Computed values

compound & space group & system & theory & V/N [Å^3/atom] & lab value \\
\hline
Li3CrFe2O6 & C2/m, monoclinic & - & PBE+U & 9 & - \\
Na2TaNbO6 & R-3, rhombohedral & - & DFT (PBEsol) & 12 & - \\
In2GaAl3N6 & Cm, monoclinic & - & MACE-MPA-0 (machine-learned potential) & 12 & - \\
GeInSbTe4 & I-4m2, tetragonal & - & DFT (PBE) & 32 & - \\
Ti2TaNbAl12 & Pmmm & - & SevenNet-l3i5 (machine-learned potential) & 16 & - \\
Sn3Ge3P5N3 & P-6, hexagonal & - & DFT (PBEsol) & 20 & - \\
CsNiCl3 & P63/mmc, hexagonal & uniaxial strain ∥ [0001]: +1.2% & PBEsol+U & 26 & unstrained CsNiCl3 (P63/mmc): volume = 25.93 Å³/atom (100 K, diffraction) \\
Ti2CO2 & I-4m2, tetragonal & pressure: 9 GPa & DFT (PBE) & 12 & - \\